Formula & Space group & System & Theory & Remark & Result & measured \\
\hline
Mo4 Ta1 Ti1 & Cmmm & - & AM05 & - & density of states within about 0.2 eV of the Fermi level 0.578 states/eV per atom & - \\
PbTe3 & P4/nmm & - & PBEsol & - & volume 32.2 Å³ per atom & - \\
pyrochlore Y₂Mo₂O₇ & - & - & r2SCAN & - & lattice constant a 10.28 Å; density 5.899 g/cm³; mean distance to the nearest neighbour 2.079 Å; shortest distance from O to its first shell of neighbours 2.025 Å; longest distance from O to its first shell of neighbours 2.225 Å & a = 10.2 Å (pyrochlore, polycrystal, approximate) \\
digallium pentatelluride & Cmc2₁ & [100] axis strained uniaxially by -0.8% & GW (G0W0 from r2SCAN) & - & theoretical smallest direct gap 1.537 eV & Ga2Te5 (I4/m): smallest direct gap 1.36 eV (film, optical absorption corrected for scattering) \\
Fe2 Ga2 O5 & P3̄m1 & ferromagnetic (112̄0) planes stacked antiferromagnetically & PBEsol+SOC & - & magnetic moment 0.00 μB per atom & - \\
C₈H₈N₂O₂ & C2/c & under 4.5 GPa pressure & r2SCAN+D3(BJ) & - & lattice constant a 8.987 Å; lattice constant b 10.24 Å; lattice constant c 7.413 Å; density 1.809 g/cm³; mean distance to the nearest neighbour 1.115 Å; shortest distance from C to its first shell of neighbours 1.077 Å & C8H8N2O2 (C2/c): a = 10.186, b = 11.051, c = 7.654 Å (133 K, on the paper's own axes) \\
C₆H₁₄S₅ & C2 & under 3 GPa pressure & HSE06+D3 & - & theoretical smallest direct gap 4.947 eV; hole mass (harmonic mean over directions) 1.412 m_e & - \\
aluminum selenide & Pna2₁ & [100] axis strained uniaxially by +1.6% & evGW0@r2SCAN & - & theoretical band gap 2.04 eV & unstrained Al2Se3 (α): band gap 3.1 eV \\
Ag3 Gd3 Ge1 Si2 & P6̄2m & - & PBEsol & - & density of states within about 0.2 eV of the Fermi level 0.184 states/eV per atom; spin polarisation near the Fermi level -5.70 %; shear modulus (Hill average) 53.91 GPa; Young's modulus (Hill average) 135.8 GPa; elastic constant C11 149.8 GPa; elastic constant C12 52.47 GPa & - \\
Cr1 Pt3 Si4 Y2 & P4̄m2 & - & r2SCAN & - & volume 17.1 Å³ per atom & - \\
Bi2 Ga1 La1 O6 & R3 & - & MACE-MPA-0+D3(BJ) (machine-learned potential) & without LO-TO splitting & highest zone-center phonon 571 cm⁻¹ & - \\
wolframite-type scandium tantalate & P2/c & [010] axis strained uniaxially by +1.2% & TM & doubtful & electron effective mass 1.92 electron masses & - \\
rhombohedral zinc indium sulfide & R3m & - & PET-OMAD-S+D3(BJ) (machine-learned potential) & - & volume 21.7 Å³ per atom & volume 22.65 Å³/atom (diffraction) \\
Fe2 Ni4 Pd1 Pt1 & P4/mmm & - & PBEsol & - & lattice constant a 3.633 Å; lattice constant c 7.197 Å; density 11.33 g/cm³; mean distance to the nearest neighbour 2.556 Å & - \\
Al1 Cs1 Hg2 Te4 & I222 & - & PET-OMat-S (machine-learned potential) & without LO-TO splitting & highest zone-center phonon 298 cm⁻¹ & - \\
Rb2AgF5 & P4/mmm & -1.5% uniaxial strain along [100] & LAK & - & density of states within about 0.2 eV of the Fermi level 0.612 states/eV per atom & - \\
In5 Te6 & C2/m & biaxially strained by -4.5% in the (010) plane & r2SCAN+rVV10+SOC & - & theoretical band gap 0.00 eV & - \\
Ca2OS & I-42d & - & HSE06 & - & theoretical smallest direct gap 4.472 eV & - \\
Pt3Fe3Cu2 & Cmmm & - & r2SCAN & - & density 13.67 g/cm³; mean distance to the nearest neighbour 2.598 Å; lattice constant a 7.153 Å; lattice constant b 7.859 Å; lattice constant c 3.803 Å; mean distance from the Pt site to its 12 nearest neighbours 2.676 Å & - \\
Au3 Mo1 & R3̄m & - & AM05 & - & mean Fermi velocity 5.264 10⁵ m/s & - \\
CdSO4 & C2/c & - & PBEsol & - & mean distance from the Cd site to its 4 nearest neighbours 2.235 Å & - \\
Ba1 Ga3 H3 Ra2 Si3 & R3 & - & HSE06 & - & theoretical band gap 1.12 eV & - \\
Au2 Ga1 Zn1 & P6₃/mmc & under 10 GPa pressure & vdW-DF2 & - & density of states within about 0.2 eV of the Fermi level 0.259 states/eV per atom & - \\
As1 O16 P2 Sb1 Sc4 & Immm & - & SevenNet-l3i5 (machine-learned potential) & - & volume 10.6 Å³ per atom & - \\